MACE-MPA-0+D3(BJ) (machine-learned potential) predicts that cubic BaBrI (F-43m) (external pressure of 8 GPa) has a lowest optical-branch frequency at the BZ center (negative for an imaginary mode) of 123.6 cm⁻¹.
PBE predicts that monoclinic Zn2GaAl3O8 (Cm) has a ΔEf of -2.22 eV per atom.
Measurements on unstrained AuCu3 (Pm-3m) find a volume of 13.08 Å³/atom (diffraction). r2SCAN gives L12 AuCu3 (Pm-3m) (-0.8% biaxial strain in the (001) plane) a cell volume per atom of 13.0 A^3/atom.
r2SCAN gives Zr4CrN5 (I4/m) a cell volume per atom of 11.6 A^3/atom.
PBE+U predicts that cubic Zn4SeS3 (P-43m) (external pressure of 15 GPa) has a cell volume per atom of 18.0 A^3/atom.
In the lab, unstrained MgO (Fm-3m) shows a volume of 9.34 Å³/atom (diffraction). PBEsol+D3(BJ) gives MgO (+1.5% axial strain in the [111] direction) a cell volume per atom of 9.4 A^3/atom.
PET-OMat-S (machine-learned potential) predicts that orthorhombic Tl2Ga2SeTe3 (Cmcm) has a maximum zone-centre phonon frequency ω_max of the modelled cell of 232.2 cm⁻¹ and an E − E(Fmm2 ordering) of -0.907 meV per atom.
GW (G0W0@PBEsol) gives trigonal Ge5Si3 (P3m1) a computed minimum direct energy gap of 0.856 eV.